rhombohedral Al4C3 (R-3m), Bi substituting for Al (site 1 of 2), 1 in 28 | SOGGA | computed widest gap near the Fermi level: 1.187 eV | computed gap between filled and empty levels: 0.000 eV [lab value: undoped Al4C3 (R-3m): band gap = 3.0 eV (approximate value)]
InGaAl2P4 (P-4m2) | HSE06 hybrid DFT | computed widest gap near the Fermi level: 2.212 eV | computed gap between filled and empty levels: 2.212 eV
M-gadolinium niobate | HISS | computed widest gap near the Fermi level: 5.823 eV | computed gap between filled and empty levels: 5.823 eV | largest spin moment on one atom: 6.938 μB [lab value: band gap = 4.93 eV (monoclinic fergusonite, powder, UV-vis diffuse reflectance)]
CoO₄V (Cmcm, orthorhombic) | HSE06 hybrid DFT | computed widest gap near the Fermi level: 3.126 eV | computed gap between filled and empty levels: 3.126 eV
CuFeBr2I2 (P1), S substituting for I (site 1 of 2), 1 in 8 | B3LYP | computed widest gap near the Fermi level: 1.548 eV | computed gap between filled and empty levels: 1.548 eV | net spin moment of the cell: 1 μB | largest spin moment on one atom: 3.823 μB
β′-molybdenum trioxide | WC | computed widest gap near the Fermi level: 1.314 eV | computed gap between filled and empty levels: 1.314 eV [lab value: MoO3 (orthorhombic layered, Pnma): band gap = 3.0 eV]
AuKRbSb (P2₁/m, monoclinic), neutral Rb-site vacancy, 32-atom simulation cell | HSE06 hybrid DFT | computed widest gap near the Fermi level: 1.233 eV | computed gap between filled and empty levels: 0.027 eV | net spin moment of the cell: 1 μB
3R-copper indium oxide, Pd atom occupying a Cu lattice site, on 1 of 7 sublattice sites | HSE06 hybrid DFT | computed widest gap near the Fermi level: 1.300 eV | computed gap between filled and empty levels: 1.300 eV | net spin moment of the cell: 1 μB | largest spin moment on one atom: 0.661 μB
kesterite CZTSe, Mo atom occupying a Sn lattice site, on 1 of 4 sublattice sites | r²SCANh | computed widest gap near the Fermi level: 0.961 eV | computed gap between filled and empty levels: 0.961 eV | net spin moment of the cell: 2 μB | largest spin moment on one atom: 1.685 μB [lab value: undoped Cu2ZnSnSe4 (kesterite, I-4): band gap = 1.0 eV (approximate value)]
BaLa₂S₄ (I-42d, tetragonal) | HSE06 hybrid DFT | computed widest gap near the Fermi level: 3.055 eV | computed gap between filled and empty levels: 3.055 eV
Hg2Zn5Se2Te5 (P1) | r2SCAN meta-GGA | computed widest gap near the Fermi level: 0.699 eV | computed gap between filled and empty levels: 0.699 eV
wolframite-type indium tantalate, Ca atom occupying an In lattice site, on 1 of 4 sublattice sites | HSE12s | computed widest gap near the Fermi level: 4.822 eV | computed gap between filled and empty levels: 0.542 eV | net spin moment of the cell: 1 μB | largest spin moment on one atom: 0.434 μB